CuNi<sub>2</sub>Sn (space group No. 123) by MS2 (remark: doubtful: it includes the strain energy of another functional's geometry) => enthalpy of mixing ΔH<sub>mix</sub> from the Pm-3m end members Ni<sub>3</sub>Sn and Cu<sub>3</sub>Sn -11.38 meV atom⁻¹
LaYS<sub>3</sub> (space group No. 63) by DD-RSH-CAM => calculated min. direct gap 2.394 eV; vs experiment: LaYS3 (P21/m): band gap 2.0 eV (at an unstated temperature)
ZrPd3 (space group I4/mmm) by PET-OMAD-S (machine-learned potential) => volume per atom 15.7 Å3/atom; vs experiment: ZrPd3 (P63/mmc): volume 15.74 Å³/atom (diffraction)
ordered K<sub>0.5</sub>Rb<sub>1.5</sub>PtH<sub>2</sub> (space group No. 115), under uniaxial strain of -0.8% in the [100] direction by AM05 => elastic strain energy 0.155 meV atom⁻¹, uniaxial stress σ (positive in tension) -0.205 GPa
CBrN (space group No. 59), at 8 GPa by PET-OMat-S+D3(BJ) (machine-learned potential) => frequency of the lowest Γ-point optical mode (negative values denote imaginary frequencies) 93.57 cm⁻¹
CrAl3Ga (space group R-3m) by SevenNet-0 (machine-learned potential) => compression modulus 112 GPa
MgCN<sub>2</sub> (space group No. 194) by r2SCAN50 => calculated min. direct gap 8.353 eV
Zr<sub>6</sub>GaSb (space group No. 200) by r2SCAN => ΔH<sub>f</sub> -0.40 eV per atom